We ran r2SCAN+U on ordered Cs<sub>0.5</sub>K<sub>0.5</sub>VCl<sub>3</sub> [P-6m2, hexagonal] and found that its calculated bandgap is 3.37 eV. When delafossite CuTaN<sub>2</sub> is calculated with r2SCANh, the calculated bandgap is 1.42 eV. As measured, it has a band gap of 1.5 eV (delafossite, powder, diffuse reflectance). We ran HSE on YWO<sub>4</sub>Br [C2/m, monoclinic] and found that its calculated bandgap is 3.35 eV. When InSe [I-42d] is calculated with HSE, the calculated bandgap is 1.67 eV. As measured, InSe (rhombohedral, R3m) has a band gap of 1.32 eV (indirect). We ran r2SCAN+U on Sc<sub>2</sub>V<sub>7</sub>O<sub>10</sub> [P-1, triclinic] and found that its calculated bandgap is 1.58 eV. When RbFeCrF<sub>6</sub> [I-4m2, tetragonal] is calculated with r2SCAN+U, the calculated bandgap is 2.01 eV. When Ba<sub>2</sub>C<sub>2</sub>S [P4/nmm, tetragonal] is calculated with HSE, the calculated bandgap is 2.71 eV. When RbPO<sub>3</sub> [P2<sub>1</sub>/c, monoclinic] is calculated with DD-r2SCANH with spin-orbit coupling, the calculated bandgap is 9.93 eV. When Ba2Fe4Cr2O11 [R3] is calculated with r2SCAN+U, the calculated bandgap is 2.17 eV. We ran HSE on Cs<sub>2</sub>KFeF<sub>6</sub> [Fm-3m, cubic] and found that its calculated bandgap is 5.34 eV. We ran r2SCANh on TlBi<sub>2</sub>O<sub>4</sub>Br [Amm2, orthorhombic] and found that its calculated bandgap is 2.61 eV. When ZrICl [R3m, rhombohedral] is calculated with HSE, the calculated bandgap is 1.25 eV. We ran HSE on CsRuF<sub>3</sub> [P4/mmm, tetragonal] and found that its calculated bandgap is 2.80 eV. When ZrCl<sub>3</sub> [Cmcm, orthorhombic] is calculated with r2SCAN+D4, the calculated bandgap is 0.27 eV. When Na<sub>2</sub>AgBr<sub>3</sub> [P-3m1, trigonal] is calculated with HSE, the calculated bandgap is 3.18 eV. When Ag5Fe3O8 [R-3m] is calculated with r2SCAN+U, the calculated bandgap is 0.14 eV. We ran evGW0 on Cs<sub>2</sub>Se [Fm-3m, cubic] and found that its calculated bandgap is 3.66 eV. When FeO [I4/mmm, tetragonal] is calculated with r2SCAN+U, the calculated bandgap is 1.77 eV. When KSnP [P63mc] is calculated with HSE, the calculated bandgap is 1.46 eV. When RaSrI<sub>4</sub> [P2<sub>1</sub>2<sub>1</sub>2<sub>1</sub>, orthorhombic] is calculated with HSEsol, the calculated bandgap is 4.67 eV. We ran HSE on Be<sub>2</sub>CrO<sub>4</sub>H [P-3m1, trigonal] and found that its calculated bandgap is 5.33 eV. We ran r²SCAN on Tl<sub>4</sub>Ca<sub>3</sub>Mn<sub>2</sub>S<sub>7</sub> [P3m1, trigonal] and found that its calculated bandgap is 0.93 eV. We ran r²SCAN on VReSn2As2 [P21/m] and found that its calculated bandgap is 0.00 eV. When MoCoSi [Pnma, orthorhombic] is calculated with r²SCAN, the calculated bandgap is 0.00 eV.